First-principles data

SC16 gallium monoarsenide(001) surface, 3.5 Å slab
functional: r²SCAN
E$_{vac}$ − E$_{CBM}$: 3.77 eV
experiment: GaAs (cubic, F-43m): electron affinity 4.07 eV

cubic gallium monophosphide(110) surface, 9.6 Å slab
functional: PBE+D3(BJ)
E$_{vac}$ − E$_{CBM}$: 4.32 eV
experiment: electron affinity 3.74 eV ((110) face, photoemission ionisation energy less the band gap)

orthorhombic tridymite (silicon(IV) oxide) [C222$_{1}$], (110)-oriented surface, 4.4 Å slab
functional: PBE
E$_{vac}$ − E$_{CBM}$: 2.90 eV
experiment: SiO2 (phase not stated): electron affinity 0.9 eV

PbSnSeTe [R3m], (11-20) surface, 8.8 Å film
functional: PBE
E$_{vac}$ − E$_{CBM}$: 3.79 eV

LiAsSe2 [C2/m], (110) surface, 21.6 Å film
functional: HSE06@PBE
remark: doubtful: the cells may differ in a second way, such as a distortion that only some of them made, so their differences needn't come from the stated change
E$_{vac}$ − E$_{CBM}$: 4.63 eV

ordered Hf$_{0.5}$Ti$_{0.5}$O$_{2}$(100) surface [Pmn2$_{1}$], 7.8 Å slab
functional: PBE
E$_{vac}$ − E$_{CBM}$: 3.45 eV

TiSiC$_{2}$(11-20) surface [R3m], 9.5 Å slab
functional: PBEsol
E$_{vac}$ − E$_{CBM}$: 3.53 eV

rutile GeO2 [P42/mnm], (001) surface, 5.8 Å film
functional: LDA
E$_{vac}$ − E$_{CBM}$: 6.17 eV